1. InKTe2 (I4/mcm, #140): DFT (PBE) mass per unit volume 4.730 g/cm3, ⟨dNN⟩ 3.067 Å, unit-cell edge length a 8.796 Å, c 7.426 Å, mean K-site bond distance (CN = 10) 3.737 Å; vs observed: a = 8.598, c = 7.312 Å (296 K, diffraction)
2. FePt (Pm-3m, #221): r2SCAN meta-GGA (remark: not the ground state) mass per unit volume 14.69 g/cm3, ⟨dNN⟩ 2.641 Å, unit-cell edge length a 3.050 Å, mean Pt-site bond distance (CN = 8) 2.641 Å; vs observed: FePt (P4/mmm): density = 15.5 g/cm³ (equiatomic permanent-magnet alloy)